compound, space group, system, measured, theory, remark, result
TiZrS2Se2, P-3m1, "neutral Zr vacancy, relative to the pure elements, supercell of 24 atoms", -, PBE+D3(BJ), -, formation energy E_f 8.76 eV
BiYSbO4Br, I4/mmm, -, -, HSE06, -, calculated VBM–CBM gap 1.86 eV
1T-TiSe2, -, "neutral F interstitial, relative to the pure elements, supercell of 27 atoms", -, PBE+D3(BJ), -, formation energy E_f -0.91 eV
AlIn3Sb2Bi2, Fmm2, -, -, PBE+D3(BJ), -, average DOS within approximately ±0.2 eV of the Fermi level 0.283 states/eV per atom
pseudobrookite-type Ti2MgO5 (001) surface, -, 10.1 Å thin film, bulk Ti2MgO5 (Cmcm): band gap 3.6 eV (298 K), LDA, -, calculated VBM–CBM gap 1.99 eV
high tridymite (SiO2), -, -, volume 15.23 Å³/atom (diffraction), PBEsol, -, atomic volume 17.1 Å^3/atom
BiSnSbTe4, P21/m, -, -, rev-vdW-DF2, -, heat of formation -0.21 eV/atom
Sn2SiHfO8, Pmmm, -, -, MACE-MPA-0 (machine-learned potential), doubtful: the cell and its end members may not have kept one structure, Sn3HfO8–Si3HfO8 mixing energy (Pmmm endmembers as reference) 87.47 meV per atom
NbTaN2, P-6m2, -, -, SevenNet-0 (machine-learned potential), -, bulk elastic modulus 327 GPa
TiNi2MnO6, R3, "substitutional Co on the Ni site (site 1 of 2), substitution level 1/8", -, PBE, doubtful: it includes the strain energy of another functional's geometry, substitutional energy 0.07 eV
L12 Co3Nb, -, "neutral antisite Co on the Nb sublattice, 32-atom supercell, Co-rich conditions", -, PW91, doubtful: it includes the strain energy of another functional's geometry, formation energy E_f 0.93 eV
rock-salt HfN, -, "substitutional O on the N site, substitution level 1/16", -, PBE, -, substitutional energy -1.01 eV
tetragonal SnF2, -, -, "SnF2 (monoclinic, C2/c): formation enthalpy -649 kJ/mol", PBEsol, -, heat of formation -2.26 eV/atom
Os2P2NCl, Pc, -, -, LDA, -, unit-cell parameter a 5.566 Å; b-axis length 5.598 Å; lattice parameter c 5.592 Å; density ρ 9.978 g/cm3; avg. NN distance r_NN 2.091 Å; conventional unit cell angle β 110.0 °
Cd3MgSSeTe2, Pmm2, -, -, LAK, -, directional harmonic mean hole mass ⟨1/m_h*⟩⁻¹ 0.554 m0
PtHfS2Te2, Pm, -, -, rev-vdW-DF2, -, mean spacing of neighbouring layers 6.189 Å
GaIn5P5Sb, P3m1, -, -, PET-OMat-S (machine-learned potential), -, G_Hill 27.19 GPa; Hill Young's modulus E_H 69.86 GPa; elastic stiffness constant C11 91.51 GPa; elastic stiffness constant C12 34.87 GPa; elastic stiffness constant C13 31.27 GPa; elastic stiffness constant C33 109.1 GPa
FeCoNi, I4mm, "(100) surface, 3.7 Å film", -, r²SCAN, -, average DOS within approximately ±0.2 eV of the Fermi level 0.811 states/eV per atom; spin polarization near the Fermi level -62.87 %; largest on-site spin moment 3.039 μB
SnZr3Ba4O12, P4/mmm, -, -, HSE06, -, calculated widest band gap in the vicinity of the Fermi level 4.390 eV; calculated E_gap (HOMO-LUMO) 4.390 eV
WMoSi2, P-6m2, "neutral Si vacancy, 36-atom cell", -, PBE, -, average outward movement of the atoms coordinating the defect site -0.013 Å; maximum host-atom displacement 0.100 Å
InP (110) surface, -, 18.7 Å thin film, -, PBEsol, -, avg. NN distance r_NN 2.532 Å; film thickness measured between the outermost atomic centers 17.09 Å; closest atom–atom distance 2.510 Å
MoWSSe3, Cm, "two-dimensional structure, 2L", -, PBE, doubtful, conduction-band effective mass 0.58 m0
2H-LiNbS2, P63/mmc, "(10-10) surface, 8.7 Å film", -, PBEsol, -, calculated VBM–CBM gap 0.00 eV
Hg (11-20) surface, P63/mmc, 6.5 Å thin film, -, r2SCAN+D3(BJ)-ATM, -, conduction band minimum below the vacuum level 4.39 eV